When gadolinium oxide (R3̄c, rhombohedral) is calculated with rigid-ion Morse (force field), the average volume per atom is 15.3 A^3/atom. Experimentally, Gd2O3 (Ia-3) has a volume of 15.70 Å³/atom (diffraction).